First-principles data

Calculations on Si₆C₅Ge (Pmm2, no. 25) with optB86b-vdW (remark: doubtful: it includes the strain energy of another functional's geometry) yield a heat of formation of -0.03 eV/atom. With PW91, we obtain for a 2D sheet of tantalum disulfide (biaxially strained in plane by +2.4%) (remark: without LO-TO splitting) a highest-frequency Γ mode without LO–TO splitting of 379 cm-1. Calculations on B₂NP (R3m, no. 160) with B3LYP yield a calculated E_gap of 1.82 eV. With DFT (PBEsol), we obtain for L12 Ag₃In (at p = 15 GPa) a V/N of 15.9 Å³/atom. Experimentally, Ag3In (Pm-3m) at ambient pressure has a volume of 17.79 Å³/atom (diffraction). With DFT (PBEsol), we obtain for LaCaBi (I4/mmm) (on the lattice of SrCaBi) a nearest-neighbor distance averaged over all atoms of 3.290 Å and a mean distance d_avg of the 8 nearest atoms from the La site of 3.460 Å. With PET-OMAD-S (machine-learned potential), we obtain for Ge3Sn3N8 (P-6) a heat of formation of 0.04 eV/atom. With DFT (PBE), we obtain for SrCu2O2 (I41/amd) (+1.6% biaxial strain in the (001) plane) an energy relative to the unstrained structure of 1.677 meV/atom and an average of the two in-plane principal stresses (tension taken as positive) of 1.226 GPa. Calculations on Fe₅Cu₃ (I4/mmm, no. 139) with EAM (force field) yield a G_VRH of 32.45 GPa, a Hill-averaged Young's modulus of 89.28 GPa, a single-crystal elastic constant C11 of 205.4 GPa, a single-crystal elastic constant C12 of 40.87 GPa, a single-crystal elastic constant C13 of 111.6 GPa and a single-crystal elastic constant C33 of 140.0 GPa. With PET-OMat-S (machine-learned potential), we obtain for Y3Ag4 (R-3) a single-crystal elastic constant C44 of 19.33 GPa, a Voigt-Reuss-Hill Poisson ratio ν_VRH of 0.353, a longitudinal wave velocity of the polycrystalline aggregate of 3.643 km s⁻¹, a transverse elastic wave velocity in the polycrystal of 1.734 km s⁻¹ and a Debye temperature derived from elastic moduli of 202.9 K. Calculations on Cd₆Se₅Te (Cm, no. 8) (ε_biax = -1.6% in the (100) plane) with DFT (LDA) yield a maximum distance from Te to its first-shell neighbors of 2.753 Å and a (100) out-of-plane strain of 1.852 %. Calculations on cubic SrTiO3 (Pm-3m) (-1% uniaxial strain along [001]) with DFT (r2SCAN) (remark: doubtful) yield a direction-averaged hole mass m_h (harmonic mean) of 1.146 m0. Calculations on ScYAl₂O₆ (R3, no. 146) with DFT (PBEsol) yield a ρ of 4.734 g cm⁻³, a nearest-neighbor distance averaged over all atoms of 1.931 Å, a unit-cell parameter a of 5.169 Å, a cell length c of 12.91 Å and a mean distance d_avg of the 6 nearest atoms from the Y site of 2.326 Å. With MACE-MPA-0+D3(BJ) (machine-learned potential), we obtain for ordered Mg₀.₅Zn₀.₅Sn₀.₅Ge₀.₅O₃ (R3, no. 146) (at p = 6 GPa) a V/N of 10.4 Å³/atom. Calculations on Ba₂HfPbO₆ (P4/mmm, no. 123) with DFT (PBEsol) (remark: doubtful) yield a direction-averaged hole mass m_h (harmonic mean) of 0.828 m0. With HSE06@PBE, we obtain for a 2D sheet of antimony trisulfide a calculated direct band gap of 1.387 eV. With DFT (PBEsol), we obtain for In₄GaBN₆ (Cm, no. 8) a calculated direct band gap of 0.598 eV. With DFT (PBEsol), we obtain for Y₂TiAlO₆ (P4/mmm, no. 123) a magnetic moment of 0.05 Bohr magnetons per atom. With revPBE, we obtain for a 2D sheet of cupric oxide (lattice fixed to that of SnO) a D(E) averaged from about 0.2 eV below to about 0.2 eV above E_F of 1.242 states/eV per atom. With DFT (PBE), we obtain for Al₃PAsSb (P3m1, no. 156) (remark: without LO-TO splitting) a highest-frequency Γ mode without LO–TO splitting of 407 cm-1. Calculations on VRh₂Sn (I4/mmm, no. 139) (ε_biax = -0.5% in the (001) plane) with SCAN yield a magnetic moment of 0.43 Bohr magnetons per atom. Calculations on SrPbTi2O6 (I4mm) (+1.5% uniaxial strain along [100]) with hybrid DFT (HSE06) yield a calculated E_gap of 3.31 eV. Experiment gives Pb0.5Sr0.5TiO3 (alloy) an optical gap of 3.55 eV (film). Calculations on Ca3VRhO6 (R-3c) with DFT (r2SCAN) yield a maximum local spin moment of 1.840 μB. With SevenNet-l3i5+D3(BJ) (machine-learned potential), we obtain for KYF₂I₂ (R3m, no. 160) a lowest optical phonon frequency at Γ (imaginary shown as negative) of 35.58 cm-1. Calculations on Al₃As₂Sb (Imm2, no. 44) with DFT (PBEsol) (remark: without LO-TO splitting) yield a highest-frequency Γ mode without LO–TO splitting of 350 cm-1.